Within r2SCAN+rVV10, CoTeBr (Cm) is found to have a lattice constant a of 6.221 Å, a lattice constant b of 3.593 Å and a lattice constant c of 6.591 Å.
In the lab, AgGaO2 (R-3m) shows a = 2.991, c = 18.555 Å (3-layer polytype, powder XRD). Within HSE06, delafossite silver gallium oxide (R3̄m) is found to have a lattice constant a of 3.002 Å and a lattice constant c of 18.57 Å.
Within PBEsol, an I atom occupying a Cl lattice site (ICl) in K₃YCl₆ (R3̄) (sublattice concentration 1/18) is found to have a lattice constant a of 7.814 Å, a lattice constant c of 18.54 Å, a mean distance from the doped site to its nearest neighbour of 3.054 Å and a change in volume per atom of 1.768 %.
Within r²SCAN, a Pb atom occupying a Ga lattice site (PbGa) (site 2 of 2) in In₂Ga₃N₅ (Imm2) (sublattice concentration 1/9) is found to have a lattice constant a of 3.347 Å, a lattice constant b of 16.83 Å, a lattice constant c of 4.761 Å, a mean distance from the doped site to its 4 nearest neighbours of 2.224 Å and a change in volume per atom of 3.780 %.
Within r²SCAN, a H atom occupying an O lattice site (HO) in LaNiO₃ (R3̄c) (sublattice concentration 1/24) is found to have a lattice constant a of 5.457 Å, a lattice constant c of 13.10 Å, a mean distance from the doped site to its 2 nearest neighbours of 1.806 Å and a change in volume per atom of -0.151 %.
Experimentally, KBr (Fm-3m) has a = 6.585 Å (rock-salt). NaCl-type potassium bromide was studied in r²SCAN, where its lattice constant a equals 6.609 Å.
Si₄Ge₃Sn (Cmm2) was studied in r²SCAN, where its lattice constant a equals 7.992 Å, its lattice constant b equals 8.020 Å and its lattice constant c equals 5.668 Å.
Within PBEsol, Pd6Bi5AsSb2 (P1) (middle pair) is found to have a lattice constant a of 7.929 Å, a lattice constant b of 8.185 Å, a lattice constant c of 11.84 Å and a shortest distance between the two As atoms of 3.839 Å.
K₂NaInAs₂ (C2/c) was studied in HSE06, where its lattice constant a equals 9.613 Å, its lattice constant b equals 15.34 Å and its lattice constant c equals 6.797 Å.
Within r2SCAN+D3(BJ), Ti substituting for Nb in AuNbS3 (P21/m) (1 in 6) is found to have a lattice constant a of 7.456 Å, a lattice constant b of 3.248 Å, a lattice constant c of 9.110 Å, a mean distance from the doped site to its 7 nearest neighbours of 2.479 Å and a change in volume per atom of -0.600 %.
A Sn atom occupying a Se lattice site (SnSe) in tiemannite (mercuric selenide) (with 6.25% tin) was studied in r²SCAN, where its lattice constant a equals 6.208 Å, its mean distance from the doped site to its 4 nearest neighbours equals 2.711 Å and its change in volume per atom equals 1.186 %.
Within HSE06, a Se atom occupying a S lattice site (SeS) (site 2 of 2) in Rb₂Ag₂GeS₄ (C2/c) (sublattice concentration 1/16) is found to have a lattice constant a of 7.715 Å, a lattice constant b of 22.62 Å, a lattice constant c of 6.408 Å, a mean distance from the doped site to its 2 nearest neighbours of 2.495 Å and a change in volume per atom of 0.850 %.